First-principles data

| Compound | Symmetry | Case | measured | Functional | Result |
|---|---|---|---|---|---|
| Ge3S2Se | P21/m | P substituting for S (site 2 of 2), 1 in 8 | - | r2SCAN+rVV10 | unit-cell parameter a 5.635 Å; lattice constant b 3.623 Å; lattice parameter c 12.86 Å; mean dopant–neighbour distance over the 3 closest atoms 2.436 Å; per-atom volume change ΔV/V<sub>0</sub> -0.278 % |
| Mg3ZnO4 | P4/nmm | F substituting for O (site 1 of 4), 3.12% F | - | DFT (r2SCAN) | unit-cell parameter a 2.994 Å; lattice parameter c 17.04 Å; mean dopant–neighbour distance over the 6 closest atoms 2.232 Å; per-atom volume change ΔV/V<sub>0</sub> 1.477 % |
| wurtzite BN | - | - | a = 2.549, c = 4.223 Å (X-ray diffraction) | hybrid DFT (HSE06) | unit-cell parameter a 2.535 Å; lattice parameter c 4.191 Å |
| La8Rh5Co | I-4 | Mn substituting for Rh (site 1 of 2), 1 in 10 | - | DFT (r2SCAN) | unit-cell parameter a 8.974 Å; lattice parameter c 9.009 Å; mean dopant–neighbour distance over the 4 closest atoms 3.003 Å; per-atom volume change ΔV/V<sub>0</sub> 1.226 % |
| Mo<sub>4</sub>SSe<sub>4</sub>Te<sub>3</sub> | Cm, No. 8 | - | - | r2SCAN+rVV10 | unit-cell parameter a 27.53 Å; lattice constant b 3.372 Å; lattice parameter c 5.833 Å |
| Ti4GaS8 | F-43m | - | - | DFT (r2SCAN) | unit-cell parameter a 9.969 Å |
| RuCu<sub>3</sub>Al<sub>8</sub> | C222, No. 21 | - | - | DFT (r2SCAN) | unit-cell parameter a 4.902 Å; lattice constant b 8.438 Å; lattice parameter c 8.543 Å |
| Cd<sub>3</sub>Hg<sub>2</sub>ZnS<sub>6</sub> | P3m1, No. 156 | chlorine substituting for sulfur (Cl<sub>S</sub>) (next to 4 Cd), 1/18 substitution | - | DFT (r2SCAN) | unit-cell parameter a 4.140 Å; lattice parameter c 20.32 Å; mean dopant–neighbour distance over the 4 closest atoms 2.783 Å; per-atom volume change ΔV/V<sub>0</sub> 2.074 % |
| Ba<sub>7</sub>In<sub>3</sub>O<sub>2</sub> | P2/m, No. 10 | - | - | DFT (r2SCAN) | unit-cell parameter a 5.409 Å; lattice constant b 5.585 Å; lattice parameter c 13.58 Å |
| CaWO<sub>4</sub> | I4<sub>1</sub>/amd, No. 141 | nitrogen substituting for oxygen (N<sub>O</sub>), 1/24 substitution | - | hybrid DFT (HSE06) | unit-cell parameter a 7.405 Å; lattice parameter c 6.692 Å; mean distance between the dopant and the closest atom 1.851 Å; per-atom volume change ΔV/V<sub>0</sub> 0.615 % |
| PtAlO<sub>4</sub> | I4<sub>1</sub>md, No. 109 | fluorine substituting for oxygen (F<sub>O</sub>) (next to 2 Al and 1 Pt), 1/16 substitution | - | DFT (r2SCAN) | unit-cell parameter a 6.301 Å; lattice parameter c 5.989 Å; mean dopant–neighbour distance over the 3 closest atoms 2.017 Å; per-atom volume change ΔV/V<sub>0</sub> 0.670 % |
| ZnO | P3m1 | Cd substituting for Zn (site 6 of 6), 1 in 18 | - | DFT (r2SCAN) | unit-cell parameter a 3.248 Å; lattice parameter c 15.78 Å; mean dopant–neighbour distance over the 4 closest atoms 2.165 Å; per-atom volume change ΔV/V<sub>0</sub> 1.819 % |
| NbFeRh6 | P4/mmm | - | - | DFT (r2SCAN) | unit-cell parameter a 5.414 Å; lattice parameter c 3.820 Å |
| Si<sub>6</sub>CGe<sub>5</sub> | Pm, No. 6 | arsenic substituting for germanium (As<sub>Ge</sub>) (site 2 of 5), 1/20 substitution | - | DFT (r2SCAN) | unit-cell parameter a 6.545 Å; lattice constant b 3.804 Å; lattice parameter c 9.243 Å; mean dopant–neighbour distance over the 4 closest atoms 2.414 Å; per-atom volume change ΔV/V<sub>0</sub> -0.103 % |
| Ga<sub>2</sub>B<sub>3</sub>P<sub>5</sub> | Imm2, No. 44 | - | - | DFT (r2SCAN) | unit-cell parameter a 3.436 Å; lattice constant b 17.56 Å; lattice parameter c 4.876 Å |
| NbNi2Sn | Fm-3m | - | a = 6.16 Å (experimental value quoted from Boff 1996) | DFT (r2SCAN) | unit-cell parameter a 6.149 Å |
| antiperovskite La3InO | Pm-3m | - | a = 5.072 Å (X-ray powder diffraction) | DFT (r2SCAN) | unit-cell parameter a 5.085 Å |
| Ga<sub>7</sub>P<sub>5</sub>Sb<sub>2</sub> | Cm, No. 8 | indium substituting for gallium (In<sub>Ga</sub>) (site 3 of 7), 1/21 substitution | - | DFT (r2SCAN) | unit-cell parameter a 6.938 Å; lattice constant b 4.005 Å; lattice parameter c 23.09 Å; mean dopant–neighbour distance over the 4 closest atoms 2.616 Å; per-atom volume change ΔV/V<sub>0</sub> 1.103 % |
| kesterite-type Cu<sub>2</sub>ZnSnSe<sub>4</sub> | - | scandium substituting for copper (Sc<sub>Cu</sub>) (site 1 of 2), 1/10 substitution | - | DFT (r2SCAN) | unit-cell parameter a 5.748 Å; lattice parameter c 11.52 Å; mean dopant–neighbour distance over the 4 closest atoms 2.580 Å; per-atom volume change ΔV/V<sub>0</sub> 2.954 % |
| MgHf4S8 | C2/m | N substituting for S (site 2 of 3), 1 in 16 | - | DFT (r2SCAN) | unit-cell parameter a 12.42 Å; lattice constant b 7.191 Å; lattice parameter c 8.684 Å; mean dopant–neighbour distance over the 3 closest atoms 2.037 Å; per-atom volume change ΔV/V<sub>0</sub> -0.286 % |
| Cu<sub>2</sub>SnTe<sub>3</sub> | Imm2, No. 44 | lead substituting for copper (Pb<sub>Cu</sub>), 1/10 substitution | - | DFT (r2SCAN) | unit-cell parameter a 4.500 Å; lattice constant b 13.04 Å; lattice parameter c 6.090 Å; per-atom volume change ΔV/V<sub>0</sub> 3.758 % |
| Ba<sub>3</sub>LaO<sub>4</sub> | I4/mmm, No. 139 | - | - | DFT (r2SCAN) | unit-cell parameter a 5.418 Å; lattice parameter c 10.92 Å; theoretical density 6.370 g cm⁻³; average nearest-neighbor distance 2.603 Å; minimum atomic pair distance r<sub>min</sub> 2.413 Å |
| ZrPdNiSn | F-43m, No. 216 | - | - | DFT (r2SCAN) | unit-cell parameter a 6.446 Å |
| Nb3Rh | Pm-3n | Sn substituting for Nb, 1 in 24 | - | DFT (r2SCAN) | unit-cell parameter a 5.153 Å; mean dopant–neighbour distance over the 14 closest atoms 3.015 Å; per-atom volume change ΔV/V<sub>0</sub> 0.251 % |